DFT results

Q: What does PET-OMat-S (machine-learned potential) give for L12-ordered CrPt3 (+1.5% (110) biaxial strain)?
A: The lowest optical phonon at the zone centre (negative if imaginary) is 104.5 cm⁻¹.

Q: What does PBEsol give for Pt6SnPb5 in R32, #155?
A: The bulk modulus is 118 GPa.

Q: What does MACE-MPA-0 (machine-learned potential) give for Y2NO in R-3m, #166?
A: The elastic constant C44 is 96.69 GPa, the Poisson's ratio (Hill average) is 0.228, the longitudinal speed of sound in a polycrystal is 6.735 km/s, the transverse speed of sound in a polycrystal is 4.000 km/s and the elastic Debye temperature is 542.0 K.

Task: estimate the r²SCAN-L result for KCoO2 in P4/nmm, #129 (remark: not the ground state).
Answer: largest spin moment on one atom 2.827 μB

Task: estimate the evGW@r²SCAN result for Be2HgSSe2 in Cmc21, #36.
Answer: computed smallest direct gap 3.435 eV

Task: estimate the mBEEF result for TiFeNiAl in F-43m, #216.
Answer: net moment 0.25 μB per atom

Task: estimate the r²SCAN-L result for Cu2ZnCdV2O8 in C2/m.
Answer: volume 11.9 Å³ per atom

Q: What does HSE06 give for TaAgPtZn in I-4m2 (remark: doubtful: it relaxed to a cell whose proportions differ from the given one's by over 8%)?
A: The density of states within about 0.2 eV of the Fermi level is 0.221 states/eV per atom, the mean Fermi velocity is 3.714 10⁵ m/s, the shear modulus (Hill average) is 30.85 GPa, the Young's modulus (Hill average) is 87.76 GPa, the elastic constant C11 is 274.4 GPa and the elastic constant C12 is 105.6 GPa.

Task: estimate the PBEsol+SOC result for TiNb3 in Fm-3m, #225.
Answer: volume 17.2 Å³ per atom

Q: What does HSE06 give for MgNiCuSn in F-43m, #216?
A: The computed band gap is 0.00 eV.

Task: estimate the PBEsol result for InAl3P2As2 in Pmm2.
Answer: volume 22.8 Å³ per atom

Task: estimate the PBEsol result for Na2MoOF5 in I4mm, #107.
Answer: volume 16.4 Å³ per atom

Task: estimate the r²SCAN+rVV10 result for TaNi6Ga in P-6m2.
Answer: volume 11.4 Å³ per atom

Q: What does HSE06 give for VNb3CN3 in P3m1, #156?
A: The density of states within about 0.2 eV of the Fermi level is 0.278 states/eV per atom.

Q: What does PBEsol give for GaAl2PAs2 in I-4m2, #119?
A: The transverse speed of sound in a polycrystal is 3.340 km/s and the elastic Debye temperature is 394.7 K.

Task: estimate the MACE-MPA-0 (machine-learned potential) result for Sr6AlFeO2 in Fm-3m, #225.
Answer: volume 28.3 Å³ per atom

Q: What does HISS+SOC give for BaZn2N2 in P-3m1, #164?
A: The volume is 14.4 Å³ per atom.

Task: estimate the PBEsol result for YAlO2S in P4mm.
Answer: energy of formation -2.87 eV per atom

Task: estimate the r²SCAN+D3(BJ) result for LiVF6 in C2/m (+1.2% uniaxial strain along [001]).
Answer: lowest optical phonon at the zone centre (negative if imaginary) -41.39 cm⁻¹, mean electronic relative permittivity 2.463 and long-wavelength refractive index (mean over directions) 1.569

Q: What does MN15-L give for TiIn in Pmma, #51?
A: The mean Fermi velocity is 2.516 10⁵ m/s.

Task: estimate the r2SCAN result for NbZrTa2N4 in Pmm2 (on the lattice of HfZrTa2N4).
Answer: mean distance to the nearest neighbour 2.210 Å and mean distance from the Nb site to its 6 nearest neighbours 2.254 Å

Q: What does PET-OMat-S+D3(BJ) (machine-learned potential) give for ordered Mg0.4Cd0.6Se in I-4m2, #119 (+0.5% (001) biaxial strain)?
A: The volume is 27.6 Å³ per atom.

Task: estimate the r²SCAN+D4 result for CsRb3AuBr3 in Amm2, #38.
Answer: highest zone-centre vibration of the computed cell 94.63 cm⁻¹ and energy of mixing from Cs4AuBr3 and Rb4AuBr3 in the Cmmm structure 3.582 meV/atom

Q: What does r2SCAN give for ZnIn2SnN4 in I-4, #82 (in the ZnGa2SnN4 lattice)?
A: The mean distance to the nearest neighbour is 1.964 Å and the mean distance from the In site to its 4 nearest neighbours is 2.054 Å.

Task: estimate the PBEsol result for Ba2PtSe in R-3m, #166.
Answer: computed band gap 1.39 eV

Task: estimate the LDA result for zinc molybdenum oxide in I41/a, #88 (remark: doubtful: it relaxed to a cell whose proportions differ from the given one's by over 8%).
Answer: volume 10.3 Å³ per atom
In the lab, ZnMoO4 (P-1) shows a volume of 14.27 Å³/atom (diffraction).

Q: What does MACE-MPA-0 (machine-learned potential) give for AuGeTe4 in C2/m, #12 (+1.2% (010) biaxial strain)?
A: The lowest optical phonon at the zone centre (negative if imaginary) is 25.33 cm⁻¹.

Task: estimate the TASK result for N2S3O in Cc (at 4 GPa).
Answer: computed smallest direct gap 2.495 eV

Q: What does PBEsol give for Ba2SnOS3 in Immm, #71 (remark: doubtful)?
A: The mean electronic relative permittivity is 6.625 and the long-wavelength refractive index (mean over directions) is 2.574.

Q: What does N12 give for BaCaBeSb2 in Cmc21, #36 (remark: without LO-TO splitting)?
A: The top optical phonon is 377 cm⁻¹.

Q: What does HSE06 give for KAgGeCl6 in F-43m, #216?
A: The computed smallest direct gap is 3.243 eV.

Task: estimate the r2SCAN result for manganese(II) tantalate in C2/m, #12.
Answer: energy of formation -2.84 eV per atom